Calculated properties

Formula & Symmetry & System & Method & Result & measured \\
\hline
Sr$_2$CuO$_3$ & Immm & - & r2SCAN linear response, mean field & mean-field Néel temperature by linear response 470 K & - \\
Pr$_2$CuGaO$_6$ & P2$_1$/c & - & HSE06 & density 7.32 g/cm³ & - \\
Be$_2$AlF$_7$ & C2/m & - & r2SCAN & volume 13.8 Å³/atom & - \\
NaScTi2O6 & R3 & - & r2SCAN & density 3.95 g/cm³; energy above competing phases 19 meV/atom; cohesive energy 6.42 eV/atom & - \\
Cs₂NaAlSb₂ & Ibam, No. 72 & - & r2SCAN & magnetic moment 0.00 μB/atom & - \\
Sr₂CrRuO₆ & Cmc2₁, No. 36 & - & r2SCAN+U & largest atomic moment 2.17 μB; magnetisation 0.00 T; lead of parallel spins over the best other order -268 meV per magnetic atom & - \\
CuCoF$_6$ & P2$_1$/c & - & r2SCAN+U & largest atomic moment 3.08 μB; magnetisation 0.00 T & - \\
Cs$_4$Mo$_2$O$_7$(O$_2$) & P1 & - & r2SCAN+U & density 4.27 g/cm³; energy above competing phases 41 meV/atom & - \\
LiTaN2 & P-3m1 & - & r2SCAN & density 7.86 g/cm³; energy above competing phases 143 meV/atom; cohesive energy 5.91 eV/atom & - \\
TlLuSe2 & P63/mmc & - & HSE06 & computed band gap 1.38 eV & - \\
Cs2LiAlCl6 & Fm-3m & - & PBE0 & computed least direct gap 6.10 eV; density 3.27 g/cm³ & - \\
GdIrSi & Pnma & - & r2SCAN & shear modulus 67 GPa; Young's modulus 174 GPa & - \\
Li$_2$MgSnSe$_4$ & I$\bar{4}$ & - & r2SCAN+rVV10 & magnetic moment 0.00 μB/atom & - \\
RbPbF$_3$ & R3c & - & r2SCAN+rVV10 & volume 19.9 Å³/atom & - \\
Cr2TeO6 & P42/mnm & - & r2SCAN+U & volume 10.4 Å³/atom & volume 10.35 Å³/atom (diffraction) \\
Gd2Au2Sn & P4/mbm & - & r2SCAN & formation energy -0.86 eV/atom & - \\
UNiAl & P$\bar{6}$2m & - & r2SCAN & volume 17.6 Å³/atom & - \\
BaBe$_4$O$_5$ & Cmcm & - & r2SCAN & density 4.51 g/cm³; energy above competing phases 126 meV/atom; cohesive energy 5.97 eV/atom & - \\
Al$_3$MoO$_6$ & R$\bar{3}$ & - & r2SCAN+U & volume 9.3 Å³/atom & - \\
BaSrTc$_2$O$_6$ & P4/mmm & - & r2SCAN & bulk modulus 186 GPa & - \\
AgHgCl4 & P21/c & - & r2SCAN+rVV10 & spin polarisation of a current along its best direction 0.0 %; largest altermagnetic splitting 0.00 eV; mean altermagnetic splitting 0.000 eV; lead of the best altermagnetic order over the best other -2.4 meV per magnetic atom & - \\
TlAlAs$_2$O$_6$ & P2$_1$ & - & r2SCAN+rVV10 & volume 18.4 Å³/atom & - \\
Sr$_3$Fe$_3$O$_8$ & Cm & - & r2SCAN+U+rVV10 & volume 12.5 Å³/atom & - \\
MnBO$_3$ & R$\bar{3}$ & - & r2SCAN+U+rVV10 & density 4.16 g/cm³; energy above competing phases 14 meV/atom & - \\
NiBeSi & Pnma & nonmagnetic calculation & r2SCAN & density 5.24 g/cm³; cohesive energy 4.66 eV/atom; states at Fermi level 0.25 per eV per atom & - \\
BeB$_2$O$_4$ & Cc & - & r2SCAN & magnetic moment 0.00 μB/atom & - \\
Mn$_2$RhPt & P4/mmm & - & PBE & density 12.12 g/cm³; energy above competing phases -4 meV/atom; cohesive energy 5.13 eV/atom; states at Fermi level 0.91 per eV per atom & - \\
CoZrBr$_6$ & P$\bar{3}$1c & - & r2SCAN+U & volume 31.1 Å³/atom & - \\
MgAgSb & F$\bar{4}$3m & - & PBE & formation energy -0.20 eV/atom & - \\
KLi4Br5 & P21 & - & r2SCAN+rVV10 & energy above competing phases 40 meV/atom & - \\
NaAgHgO$_2$ & Cmcm & - & r2SCAN+rVV10 & magnetic moment 0.00 μB/atom & - \\
MoReO4Cl2 & P21/m & - & r2SCAN+rVV10 & computed band gap 0.34 eV & - \\